Simulation summary

When potassium tetrafluoroaluminate [P4/mbm, #127] is calculated with RPBE, the calculated band gap is 7.59 eV.
When the (010) surface of bismuth sulfoiodide [Pnma, #62] (t_film = 8.3 Å) is calculated with PW91, the calculated band gap is 2.13 eV. Measurements on bulk BiSI (Pnma) find a band gap of 1.63 eV (band-edge photoluminescence peak at room temperature).
We ran PBE0@PBE on orthorhombic MgSiN2 [Pna21] and found that its calculated band gap is 6.19 eV. When it is measured, the band gap is 5.6 eV (X-ray emission and absorption).
We ran r2SCAN on the (112̄0) surface of MoRu [P6̄m2, #187] (t_film = 8.2 Å) and found that its calculated band gap is 0.00 eV. As measured, bulk Mo0.5Ru0.5 (alloy) has a band gap of 0 eV (a metal, no gap).
We ran vdW-DF-C09 on an isolated sheet of romarchite (tin monoxide) (layer count 3) and found that its calculated band gap is 0.46 eV. As measured, SnO (P4/nmm) has an optical gap of 4.2 eV (nanostructure, 1 layer, electron energy-loss onset).
When a sheet of Hf3S4Se2 [C2/m] (1 layer) is calculated with HSE06@PBE, the calculated band gap is 1.62 eV.
We ran PBEsol on ordered Hf₀.₅Zr₀.₅O₂ [Pc, #7] and found that its calculated band gap is 3.99 eV.
When a (112̄0)-oriented film of nickel arsenide (t ≈ 7 Å, outermost Ni atoms replaced with Mn) is calculated with PBEsol, the calculated band gap is 0.00 eV.
When RuNiSnSi [Pmn21] is calculated with r2SCAN, the calculated band gap is 0.00 eV.
When rock-salt sodium chloride is calculated with PBE0@PBE, the calculated band gap is 7.28 eV. Experimentally, it has a band gap of 8.72 eV (from Wannier series limit, n=1 and 2 lines, optical exciton series).
We ran HSE03 on B₃C₆PN₂ [P1, #1] and found that its calculated band gap is 2.56 eV.
We ran HSE06@PBE on the (001) surface of scheelite zirconium germanate (t_film = 10.5 Å) and found that its calculated band gap is 5.76 eV.
When Hf₂Zr₂N₃ [R3m, #160] is calculated with PBE, the calculated band gap is 0.00 eV.
We ran LDA on a (001)-oriented film of chromium monoboride (t ≈ 7 Å, outermost Cr atoms replaced with W) (remark: doubtful) and found that its calculated band gap is 0.00 eV.
When the (010) surface of In2Ga3As5 [Cm] (6.2 Å film) is calculated with HSE06, the calculated band gap is 0.99 eV. In experiments on Ga0.6In0.4As (alloy, F-43m), the band gap is 0.9 eV (polycrystal, direct, n-type, extrapolated to 0 K, optical absorption).
When a (100) film of SrCaTi2O6 (about 8 Å thick) is calculated with PBE0+D3(BJ), the calculated band gap is 4.69 eV.